DFT results

According to HSE06 hybrid DFT, monoclinic niobium pentoxide (Nb2O5) [C2/m] (under uniaxial strain of +3% in the [001] direction, other dimensions fixed) has a computed bandgap energy of 4.00 eV. When Nb2O5 (phase not stated) is measured, the band gap is 3.4 eV (n-type).

At the MACE-MPA-0 (machine-learned potential) level, orthorhombic MnFe2Ga3 [Cmmm] shows an incompressibility of 132 GPa.

At the DD-RSH-CAM level, monoclinic CdZn2Te3 [Cc] (+1.5% biaxial strain parallel to (001), zero out-of-plane strain) shows a computed bandgap energy of 2.06 eV.

According to HSE06 hybrid DFT, rocksalt lanthanum monoxide (+3% biaxial strain parallel to (001), zero out-of-plane strain) has a density of states within about 0.2 eV of the Fermi energy of 0.433 states/eV per atom and an average band velocity magnitude at EF of 8.484 10⁵ m/s.

According to GGA-PBEsol, orthorhombic Co2Al2GaSi [Imma] has a density of states within about 0.4 eV of the Fermi energy of 0.497 states/eV per atom, a DOS spin polarization near EF of 2.47 %, a polycrystalline shear modulus in the Voigt-Reuss-Hill approximation of 63.86 GPa, a VRH Young's modulus of 166.3 GPa, a maximum atom-resolved spin moment of 0.058 Bohr magnetons and a Hill-averaged Poisson ratio of 0.302.

According to SevenNet-0 (machine-learned potential), tetragonal NaCuHgSnSe4 [I-4] ((110) biaxial strain, ε = +1.2%) has an atomic volume of 28.9 A^3/atom.

According to PET-OMAD-S (machine-learned potential), V6PdSi [Pm-3] has a formation energy per atom of -0.36 eV/atom.

According to GGA-PBEsol, K4H3F [I4/mmm] (at 6 GPa) has a softest optical mode frequency at q = 0 (negative if unstable) of 73.74 cm⁻¹, a ⟨ε∞⟩ of 2.764, a long-wavelength index of refraction (isotropic average) of 1.663 and an optical anisotropy Δn (ne − no) of -0.009.

At the SG4 level, K2LiIrCl6 [I4/m] shows a formation energy per atom of -1.29 eV/atom.

According to GGA-PBEsol, monoclinic Zn2TeSe [Cm] ((001) biaxial strain, ε = +1.6%) has a computed minimum vertical band gap of 1.056 eV. In experiments on unstrained ZnSe0.5Te0.5 (alloy, F-43m), the band gap is 2.3 eV.

According to r2SCAN meta-GGA, monoclinic Bi2Ge2O7 [C2/m] (12 GPa) (remark: without LO-TO splitting) has a highest phonon wavenumber at q = 0 (without LO–TO splitting) of 892 cm⁻¹.

According to DFT-LDA, Ti3N4 [R-3m] has an incompressibility of 249 GPa. In the lab, Ti3N4 (I-43d) shows a bulk modulus of 290 GPa (X-ray P-V equation of state in a diamond anvil cell).

At the PET-OMat-S+D3(BJ) (machine-learned potential) level, NbFeP [F-43m] shows a polycrystalline shear modulus in the Voigt-Reuss-Hill approximation of 112.8 GPa, a VRH Young's modulus of 287.3 GPa, a stiffness matrix element C11 of 372.1 GPa, a stiffness matrix element C12 of 131.4 GPa, a stiffness matrix element C44 of 108.0 GPa and a Hill-averaged Poisson ratio of 0.274.

According to PET-OMAD-S (machine-learned potential), tetragonal ZrTa2Si2 [P4/mbm] has a formation energy per atom of -0.72 eV/atom.

At the r2SCAN meta-GGA level, Ta6AgSn [Pm-3] (remark: doubtful: the average over energy may be far from the value at the Fermi level itself, and can even change the other way) shows a density of states within about 0.2 eV of the Fermi energy of 1.345 states/eV per atom.

At the PBE0@PBE level, rhombohedral KLaO2 [R-3m] (2.5 GPa) shows a computed minimum vertical band gap of 6.114 eV.